DFT results

We ran GGA-PBEsol on BAl2P2As (I-4m2) (remark: doubtful) and found that its static ε_r is 12.3.
We ran HSE on ZnHgS2 (Pmn21) (-1.5% biaxial strain in the (001) plane) and found that its first-shell Zn bond distance (max.) is 2.470 Å.
We ran HSE on BaCaSnBi (Pmmm) and found that its computed bandgap energy is 0.00 eV.
When Pt5Tl (Cmmm) is calculated with GGA-PBEsol, the N(E) within ~0.2 eV of E_F is 0.974 states/eV per atom, the polycrystalline shear modulus in the Voigt-Reuss-Hill approximation is 47.41 GPa, the E_VRH is 133.3 GPa, the Poisson's ratio ν_H in the Hill approximation is 0.406, the longitudinal sound speed in the polycrystalline material is 3.826 km/s and the polycrystalline shear wave velocity is 1.522 km/s.
In experiments on Li2WO4 (R-3), the formation enthalpy is -1603 kJ/mol, or -2.373 eV/atom. When Li2WO4 (Fd-3m) is calculated with r²SCAN, the enthalpy of formation is -2.42 eV per atom.
We ran SevenNet-0 (machine-learned potential) on ScV2Al4 (I4/mmm) and found that its C44 is 31.53 GPa, its Poisson's ratio ν_H in the Hill approximation is 0.354, its longitudinal sound speed in the polycrystalline material is 6.829 km/s, its polycrystalline shear wave velocity is 3.245 km/s and its Debye temperature derived from elastic moduli is 429.1 K.
When InGa2AuAs4 (Pmm2) is calculated with GGA-PBEsol, the N(E) within ~0.2 eV of E_F is 0.325 states/eV per atom.
When LaLiSTe (R-3m) (+1.5% biaxial strain in the (10-10) plane, other dimensions held) is calculated with HSE12s, the computed lowest direct band-gap energy E_dir is 3.246 eV, the strain energy is 3.732 meV atom⁻¹ and the average in-plane normal stress (+ tensile, − compressive) is 1.393 GPa.
Experiment gives GeSb2Te4 (alloy, R-3m) a highest zone-centre phonon of 172.5 cm⁻¹ (film, Raman scattering at 633 nm). We ran rVV10 on GeSb2Te4 (R3m) (+1% biaxial strain in the (0001) plane) (remark: without LO-TO splitting) and found that its highest Γ-point phonon frequency is 167 cm-1.
We ran WC on Ti5Mo (P-1) and found that its N(E) within ~0.2 eV of E_F is 1.269 states/eV per atom.
When unstrained SiO2 (C2221) is measured, the volume is 15.08 Å³/atom (diffraction). When orthorhombic tridymite (SiO2) (C2221) (+1% biaxial strain in the (100) plane) is calculated with rigid-ion Morse (force field), the V/N is 15.6 Å3/atom.
We ran LDA on CdZn3Hg2S5Se (Cm) (+2.4% biaxial strain in the (001) plane) and found that its V/N is 22.5 Å3/atom.
When MoFe2InN (P4/mmm) is calculated with LDA, the magnetic moment per atom is 0.76 μ_B/atom.
When Mg3BN3 (P4/mmm) (-1.5% biaxial strain in the (001) plane) is calculated with LDA, the strain energy is 4.319 meV atom⁻¹ and the average in-plane normal stress (+ tensile, − compressive) is -4.605 GPa.
When Ba2OS (R-3m) is calculated with DD-RSH-CAM, the computed bandgap energy is 3.78 eV.
When Mg3Te2S (Cc) (-1.5% biaxial strain in the (001) plane) is calculated with M05-2X, the computed lowest direct band-gap energy E_dir is 5.317 eV.
We ran HSE on InGa3P4 (R3m) (on the lattice of InGa3As4) and found that its computed lowest direct band-gap energy E_dir is 1.226 eV.
When CsClI6 (R-3m) is calculated with GGA-PBEsol, the direction-averaged hole mass m_h (harmonic mean) is 1.306 m_e, the polycrystalline shear modulus in the Voigt-Reuss-Hill approximation is 4.04 GPa, the E_VRH is 10.68 GPa, the Poisson's ratio ν_H in the Hill approximation is 0.321 and the longitudinal sound speed in the polycrystalline material is 1.873 km/s.
When ZrSb2O6F2 (P-3m1) is calculated with r2SCAN+D3(BJ) (remark: without LO-TO splitting), the highest Γ-point phonon frequency is 934 cm-1.
We ran PBE0+SOC on CdSnGeZnO4 (Pm) (+1.5% shear strain between [010] and [001]) (remark: doubtful: the step to a band edge, which was taken from another method's bands, may not hold here) and found that its computed bandgap energy is 2.41 eV.
We ran GGA-PBEsol on Ba2SrLa3N3O3 (Cm) (remark: doubtful: it relaxed to a cell whose proportions differ from the given one's by over 8%) and found that its V/N is 18.8 Å3/atom.
We ran GGA-PBEsol on HfRhPdCu (Pmmm) and found that its electron-phonon resistivity at 300 K is 16.6 μΩ·cm.
We ran r²SCAN on HgCdSe2 (Pmc21) and found that its lowest optical-branch frequency at the BZ center (negative for an imaginary mode) is 19.15 cm-1.
We ran vdW-DF3-opt1 on Ag2LiInBr2Cl4 (P1) (on the lattice of Na2LiInBr2Cl4) and found that its computed bandgap energy is 1.51 eV.